DFT results

[PET-MAD-S 1.6 (machine-learned potential)] In3GaO6 (space group #146): volume = 11.9 Å³ per atom
[PET-OMat-S (machine-learned potential)] SrZrPt2Ga2 (space group #44), 0.5 GPa: volume = 20.7 Å³ per atom
[PET-OMAD-S (machine-learned potential)] MgZn2O3 (space group #156), under biaxial strain of +3% in the (0001) plane: volume = 12.1 Å³ per atom
[DFT (PBE)] Ta2V3Ge (space group #194): volume = 15.2 Å³ per atom
[DFT (PBEsol)] TiTaCo3Al3 (space group #25): volume = 13.2 Å³ per atom
[SCAN] YScInN3 (space group #107): volume = 13.0 Å³ per atom
[r2SCAN+rVV10] thortveitite-type In2Ge2O7 (space group C2/m), +1% uniaxial strain along [001]: volume = 12.9 Å³ per atom [experiment: unstrained In2Ge2O7 (C2/m): volume 12.54 Å³/atom (diffraction)]
[DFT (PBEsol)] TiMoSeS (space group #156), uniaxial strain ε = -0.75% along [11-20]: volume = 15.1 Å³ per atom
[r2SCAN meta-GGA] rutile GeO2 (space group #136), under biaxial strain of +1% in the (001) plane: volume = 9.5 Å³ per atom [experiment: unstrained GeO2 (P42/mnm): volume 9.23 Å³/atom (diffraction)]
[DFT (PBEsol)] LiCoOSe (space group #160), 6 GPa: volume = 11.3 Å³ per atom
[rigid-ion Morse (force field)] MgZnAl4O8 (space group F-43m), +1.5% biaxial strain in the (001) plane: volume = 9.4 Å³ per atom
[DFT (PBEsol)] TaRuNiCo (space group #47): volume = 12.6 Å³ per atom
[r2SCAN meta-GGA] KSn2AsBr2 (space group P-6m2): volume = 31.2 Å³ per atom
[rev-vdW-DF2] GeSb2Se4 (space group #160): volume = 26.6 Å³ per atom
[DFT (PBEsol)] CO2 (space group P3221), at 7.5 GPa: volume = 6.9 Å³ per atom [experiment: CO2 (Pa-3) at ambient pressure: volume 14.82 Å³/atom (150 K, diffraction)]
[DFT (PBEsol)] SnGe (space group P63mc): volume = 28.4 Å³ per atom